Simulation summary

Task: estimate the PBE result for TiNiGe (Pnma) (at 6 GPa).
Answer: volume per atom 13.6 Å3/atom

Q: What does PBEsol give for CoCu$_3$ (Pmmm)?
A: The volume per atom is 11.1 Å3/atom.

Task: estimate the PET-OMat-S (machine-learned potential) result for AlC$_2$ZnZr$_4$ (P$\bar{6}$m2).
Answer: volume per atom 17.3 Å3/atom

Q: What does RPBE give for NbP (I4$_1$md)?
A: The volume per atom is 16.3 Å3/atom.

Q: What does r²SCAN give for BiNaO$_6$Zr$_2$ (R3) (biaxial ε$_∥$ = +2%, (10$\bar{1}$0) plane)?
A: The volume per atom is 14.0 Å3/atom.

Task: estimate the PBE result for ordered Ge$_{0.25}$Si$_{0.75}$ (Cm) (+2% uniaxial deformation along [001]).
Answer: volume per atom 23.2 Å3/atom

Task: estimate the PET-OMat-S (machine-learned potential) result for Au (Fm-3m) (+1.6% uniaxial strain along [001]).
Answer: volume per atom 17.9 Å3/atom
Experimentally, unstrained Au (Fm-3m) has a volume of 16.88 Å³/atom (293 K, diffraction).

Task: estimate the PBEsol result for LiLa2TaO6 (P21/c) (+2% biaxial strain in the (001) plane).
Answer: volume per atom 13.0 Å3/atom

Q: What does MACE-MPA-0 (machine-learned potential) give for ordered Sn$_{2.5}$Ge$_{0.5}$C$_2$ (R3m) (under 10 GPa pressure)?
A: The volume per atom is 17.0 Å3/atom.

Task: estimate the rVV10 result for NbS$_6$Sn$_2$ (P$\bar{3}$m1) (under 4 GPa pressure).
Answer: volume per atom 20.6 Å3/atom

Q: What does PBE give for cubic EuO$_3$Ti (+1% uniaxial deformation along [110])?
A: The volume per atom is 12.2 Å3/atom.
Experiment gives unstrained EuO3Ti (Pm-3m) a volume of 11.91 Å³/atom (diffraction).

Task: estimate the PBEsol result for Cd$_2$KLaO$_4$ (P4/mmm).
Answer: volume per atom 16.0 Å3/atom

Task: estimate the MACE-MPA-0 (machine-learned potential) result for AlBiO$_6$Sc$_2$ (R32).
Answer: volume per atom 12.7 Å3/atom

Task: estimate the GFN1-xTB (tight binding) result for NbMo2WSe8 (Pmm2).
Answer: volume per atom 18.9 Å3/atom

Task: estimate the PBEsol result for GaMgN$_4$ScSn (Pm) (biaxial ε$_∥$ = +2.4%, (100) plane).
Answer: volume per atom 13.6 Å3/atom

Task: estimate the rigid-ion Morse (force field) result for O$_2$Ti (P3$_2$21).
Answer: volume per atom 19.2 Å3/atom
As measured, O2Ti (P42/mnm) has a volume of 10.41 Å³/atom (diffraction).